{"formula": "rhombohedral Mn2AuC(11-20) surface", "sg": "R-3m, no. 166", "case": "t_film = 5.8 Å", "xc": "HSE06 hybrid DFT", "DOS near EF (about ±0.2 eV) [states/eV per atom]": 0.281, "spin polarisation in the vicinity of the Fermi level [%]": 8.40, "maximum spin magnetic moment on a single atom [μ_B]": 3.475}
{"formula": "tetragonal LiCd2AlSe4", "sg": "I-4, no. 82", "case": "Sn_{Al}, 1-in-5 replacement", "xc": "DD-r2SCANH", "calculated largest gap near EF [eV]": 1.549, "calculated E_gap (HOMO-LUMO) [eV]": 0.824, "total magnetic moment per cell [μ_B]": 1, "maximum spin magnetic moment on a single atom [μ_B]": 0.166}
{"formula": "NiBr2", "sg": "P21/c", "xc": "rVV10", "volume [Å³ per atom]": 24, "experiment": "NiBr2 (R-3m): volume 24.21 Å³/atom (diffraction)"}
{"formula": "orthorhombic dibarium silicide(010) surface", "sg": "Pnma, no. 62", "case": "t_film = 7.9 Å", "xc": "DFT (PBEsol)", "conduction band minimum below the vacuum level [eV]": 2.2}